{"formula": "monoclinic ferrous molybdate (FeMoO4)", "sg": "P2/c, monoclinic", "xc": "r2SCAN+U", "modulus of rigidity (G) [GPa]": 43, "modulus of elasticity [GPa]": 118}
{"formula": "Zn3Fe2Al4Te12", "sg": "Cm", "xc": "r2SCAN+rVV10", "modulus of rigidity (G) [GPa]": 15, "modulus of elasticity [GPa]": 38}
{"formula": "monoclinic AlCu2S3", "sg": "Cc, monoclinic", "xc": "r2SCAN meta-GGA", "modulus of rigidity (G) [GPa]": 30, "modulus of elasticity [GPa]": 81}
{"formula": "rhombohedral B2Co3Hf", "sg": "R-3m, rhombohedral", "xc": "r2SCAN meta-GGA", "modulus of rigidity (G) [GPa]": 161, "modulus of elasticity [GPa]": 403}
{"formula": "FeMoO3", "sg": "P63/mmc", "xc": "r2SCAN+U", "modulus of rigidity (G) [GPa]": 72, "modulus of elasticity [GPa]": 192}
{"formula": "cubic dicopper oxide (Cu2O)", "sg": "Pn-3m, cubic", "measured": "shear modulus 10.3 GPa (single crystal, ultrasonic), Young's modulus 30.12 GPa", "xc": "r2SCAN+U+rVV10", "modulus of rigidity (G) [GPa]": 4, "modulus of elasticity [GPa]": 11}
{"formula": "rhombohedral AsTe2Tl", "sg": "R-3m, rhombohedral", "xc": "r2SCAN+rVV10", "modulus of rigidity (G) [GPa]": 24, "modulus of elasticity [GPa]": 59}
{"formula": "orthorhombic BLi5O4", "sg": "Pbca, orthorhombic", "xc": "r2SCAN meta-GGA", "modulus of rigidity (G) [GPa]": 65, "modulus of elasticity [GPa]": 159}
{"formula": "orthorhombic zinc tin nitride", "sg": "Pna2_1, orthorhombic", "xc": "r2SCAN meta-GGA", "modulus of rigidity (G) [GPa]": 70, "modulus of elasticity [GPa]": 182}
{"formula": "LaMn2Ni3", "sg": "Cmmm", "xc": "r2SCAN meta-GGA", "modulus of rigidity (G) [GPa]": 49, "modulus of elasticity [GPa]": 128}
{"formula": "trigonal BiCdNaSnSr2", "sg": "P3m1, trigonal", "xc": "r2SCAN+rVV10", "modulus of rigidity (G) [GPa]": 25, "modulus of elasticity [GPa]": 59}
{"formula": "C14 Mn2Ta", "xc": "r2SCAN meta-GGA", "modulus of rigidity (G) [GPa]": 115, "modulus of elasticity [GPa]": 261}
{"formula": "hexagonal AsCoMn", "sg": "P-62m, hexagonal", "xc": "r2SCAN meta-GGA", "modulus of rigidity (G) [GPa]": 62, "modulus of elasticity [GPa]": 162}
{"formula": "rhombohedral B4C3Re2W3", "sg": "R3m, rhombohedral", "xc": "r2SCAN meta-GGA", "modulus of rigidity (G) [GPa]": 258.9, "modulus of elasticity [GPa]": 632}
{"formula": "monoclinic copper(II) oxide (CuO)", "sg": "Cc, monoclinic", "measured": "CuO (C2/c): shear modulus 47 GPa (polycrystal, measured elastic data extrapolated to full density), Young's modulus 125 GPa (polycrystal, measured elastic data extrapolated to full density)", "xc": "r2SCAN+U", "modulus of rigidity (G) [GPa]": 46, "modulus of elasticity [GPa]": 125}
{"formula": "rhombohedral Fe6Ni3O15Te", "sg": "R3, rhombohedral", "xc": "r2SCAN+U", "modulus of rigidity (G) [GPa]": 87, "modulus of elasticity [GPa]": 229}